| Formula | Symmetry | System | Functional | Remark | Result | experiment |
|---|---|---|---|---|---|---|
| rhombohedral BiSbSeTe2 | R3m, #160 | atomically thin sheet, 3-layer slab | HSE06 | - | calculated direct band gap 0.516 eV | - |
| rhombohedral Sc2Se2Te | R-3m, #166 | atomically thin sheet, 2-layer slab | rVV10 | - | conduction band minimum below the vacuum level 4.74 eV | - |
| trigonal AsBiK2S6Sn | P3, #143 | - | MACE-MPA-0 (machine-learned potential) | - | shear modulus (VRH average) 9.97 GPa; modulus of elasticity (Hill average) 26.45 GPa; Γ-point frequency of the computational cell's topmost phonon branch 317.7 cm⁻¹; E_mix (ref. K2As2SnS6 and K2Bi2SnS6, both P-3) 26.41 meV/atom; isotropic Poisson ratio (VRH) 0.327; polycrystalline longitudinal elastic wave velocity vl 3.254 km/s | - |
| Al3As2Sb | Cm | Be substituting for Al (next to 3 As and 1 Sb), 1 in 15 | PBE | - | lattice constant a 7.177 Å; b lattice parameter 12.47 Å; unit-cell edge length c 4.085 Å; mean distance between the dopant and its 4 nearest neighbours 2.357 Å; ΔV_atom/V_atom -2.049 % | - |
| rhombohedral Mg2MoO6Ta | R3, #146 | neutral Mo monovacancy (V(Mo)), supercell of 40 atoms | PW91 | not the ground state | net spin magnetic moment per cell 6 μ_B; highest spin magnetic moment among all atomic sites 1.522 μ_B | - |
| MoSi2-type PdZr2 (100) surface | I4/mmm, #139 | 5.0 Å thick | WC | doubtful: the cell's symmetry or starting geometry may have kept it from a lower structure | density of states within about 0.2 eV of the Fermi energy 1.358 states/eV per atom | - |
| Sn2Si3CGe4 | Cm | (010) surface, 5.8 Å film | PW91 | - | workfunction 4.38 eV | - |
| KZnP | P63/mmc | neutral Zn vacancy, under -1% of biaxial strain in the (0001) plane, 24-atom cell, from the pure elements | PBE | - | E_f 2.12 eV | - |
| SnSiGe2 | R3m | - | PBEsol | - | density of states within about 0.4 eV of the Fermi energy 0.091 states/eV per atom | - |
| monoclinic PtSe2Te2Zr | Pm, #6 | atomically thin sheet, 2-layer slab | PBE | doubtful | workfunction 4.83 eV | - |
| Ga3AlAs4 | P3m1 | - | CHGNet 0.3.0+D3(BJ) (machine-learned potential) | - | V/N 22.5 Å³/atom | - |
| orthorhombic FeNi2Pt (110) surface | Imma, #74 | 6.3 Å thick | BLYP | - | workfunction 4.72 eV | - |
| Te | C2 | neutral Te vacancy (site 1 of 2), under -2% of biaxial strain in the (11-20) plane, 24-atom cell | PBE+D3(BJ) | doubtful | calculated E_LUMO − E_HOMO 0.000 eV | - |
| Hf3Se8V | - | As substitutional on Se (As(Se)) (next to 3 Hf) in a sheet, with 12.5% arsenic | PBEsol | - | spin polarisation near the Fermi level 37.11 % | - |
| Be3Cu | C2/m | - | LDA | - | lattice constant a 7.848 Å; b lattice parameter 2.663 Å; unit-cell edge length c 7.101 Å | - |
| Y2O2Te | I4/mmm | neutral Te vacancy, 25-atom cell | r2SCAN | - | average nearest-neighbor outward relaxation at the defect site -0.038 Å; maximum displacement of a host atom from its unrelaxed position 0.261 Å | - |
| monoclinic ordered Ta0.6Nb0.4 | C2/m, #12 | - | r²SCAN+rVV10 | doubtful: it includes the strain energy of another functional's geometry | ΔHf 0.04 eV/atom | - |
| orthorhombic B2Fe3Ni | Fmm2, #42 | - | PBEsol | - | ΔHf -0.34 eV/atom | - |
| trigonal BiClNb | P3m1, #156 | atomically thin sheet, 2-layer slab | PBE+D3(BJ) | - | cleaving energy 0.48 J/m2 | - |
| TaWTe4 | P-6m2 | Sb substituting for Te (next to 3 Ta), 6.25% Sb | rev-vdW-DF2 | - | lattice constant a 3.602 Å; unit-cell edge length c 13.99 Å; mean distance between the dopant and its 3 nearest neighbours 2.828 Å; ΔV_atom/V_atom -1.000 % | - |
| tetragonal O6Sr2TaTi | P4/mmm, #123 | - | PBEsol | - | lattice constant a 3.968 Å; unit-cell edge length c 7.934 Å | - |
| trigonal Mo3S4Te4Ti | P3m1, #156 | neutral antisite Te on the S sublattice (Te(S)) (site 1 of 4), supercell of 36 atoms | PBE | - | density of states within about 0.4 eV of the Fermi energy 0.367 states/eV per atom | - |
| B2 NiGa | Pm-3m | neutral Ni vacancy, 32-atom cell, Ga-rich | LDA | doubtful: it includes the strain energy of another functional's geometry | E_f -0.01 eV | - |
| monoclinic ordered Ge0.5Si2.5N4 | Pm, #6 | neutral N monovacancy (V(N)) (site 3 of 8), 28-atom cell, chemical potentials of the pure elements | r2SCAN | - | E_f 3.80 eV | - |
| hexagonal close-packed aluminum (10-10) surface | - | 7.4 Å thick | revPBE | - | workfunction 4.15 eV | Al (Fm-3m): work function 4.1 eV (typical value) |
| monoclinic As2S8TiZn | C2, #5 | atomically thin sheet, 2-layer slab | rev-vdW-DF2 | - | cleaving energy 0.30 J/m2 | - |
| trigonal ordered CdS0.75Se0.25 | P3m1, #156 | - | HSE06 | - | calculated largest eigenvalue gap in the neighborhood of the Fermi level 1.802 eV; calculated E_LUMO − E_HOMO 1.802 eV | - |
| rhombohedral ordered GaSe0.5S0.5 | R3m, #160 | - | PBE+D3(BJ) | - | V/N 23.0 Å³/atom | - |
| rhombohedral ordered Ta0.5Nb0.5C (11-20) surface | R-3m, #166 | 7.9 Å thick | PBE | - | workfunction 3.90 eV | - |
| monoclinic CRu2Si (100) surface | P21, #4 | 8.8 Å thick | PBE | - | workfunction 4.19 eV | - |
| chalcopyrite BCuS2 | - | neutral Cu monovacancy (V(Cu)), supercell of 32 atoms | r2SCAN | doubtful | calculated largest eigenvalue gap in the neighborhood of the Fermi level 2.197 eV | BCuS2 (I-42d): optical gap 3.61 eV (at an unstated temperature, by diffuse reflectance, on a powder) |
| orthorhombic NiPtW (100) surface | Imm2, #44 | 5.4 Å thick | MACE-MPA-0 (machine-learned potential) | - | surface energy 2.54 J/m2 | - |